First-principles data

compound	space group	system	functional	remark	result	observed
VFe4AlSi2	R-3m	-2.25% biaxial strain in the (10-10) plane, other dimensions held	r2SCAN	-	theoretical Eg^dir 0.696 eV	-
Cu2CdSnSe4	I-42m	on the lattice of Cu2ZnSnSe4	HSE06	-	theoretical Eg^dir 0.768 eV	unstrained Cu2CdSnSe4 (I-42m): band gap = 0.9 eV
RbBr2	C2/m	-	TASK	-	theoretical Eg^dir 2.483 eV	-
2H-SnS2	P-3m1	+2.25% shear strain between [1-100] and [0001]	rev-vdW-DF2	-	theoretical Eg^dir 1.550 eV	unstrained SnS2 (CdI2 type (C6), P-3m1): smallest direct gap = 2.88 eV (direct transition, optical absorption)
B-type yttrium sesquioxide	-	-	HSE06	-	theoretical Eg^dir 5.841 eV	Y2O3 (bixbyite, Ia-3): band gap = 5.5 eV
tetragonal Mg3BN3 (magnesium boronitride)	P4/mmm	shear strain of +3.6% between the [110] and [001] directions	HSE06	-	theoretical Eg^dir 1.566 eV	-
orthorhombic BaSSeSn	Pmm2	-	HSE06	-	theoretical Eg^dir 0.759 eV; directionally averaged hole effective mass (harmonic mean) 0.197 m_e	-
tetragonal AgClSeSr	P4/nmm	constrained to the SrAgTeCl lattice	SCAN0	-	theoretical Eg^dir 2.668 eV	-
monoclinic La2MgO6Ti	C2/m	uniaxially strained by +2.4% along [001]	HSE06	-	theoretical Eg^dir 4.892 eV	-
Na2SnTeO6	R3	-2% uniaxial strain along [0001]	DD-RSH-CAM	-	theoretical Eg^dir 6.609 eV	-
orthorhombic Ag2Se3Si	Cmc21	-	DD-r2SCANH	-	theoretical Eg^dir 2.003 eV	-
tetragonal S2Se3Sn5	I4/mmm	constrained to the Pb5S2Se3 lattice	HSE06	-	theoretical Eg^dir 0.255 eV	-
gray elemental selenium	-	uniaxially strained by +3% along [0001]	rev-vdW-DF2	-	theoretical Eg^dir 0.241 eV	unstrained Se (P3221): smallest direct gap = 1.95 eV (at an unstated temperature)
tetragonal Be2SSe	P-4m2	-	r2SCAN0	-	theoretical Eg^dir 4.614 eV	-
monoclinic Pb6S3SeTe2	C2/m	shear strain of +1.8% between the [010] and [100] directions	DD-RSH-CAM	-	theoretical Eg^dir 0.691 eV	-
Pb3Sn2S2Se3	R3m	-1% biaxial strain in the (11-20) plane	r2SCAN	doubtful: the gap is so narrow that the bands may be crossed or inverted	theoretical Eg^dir 0.169 eV	-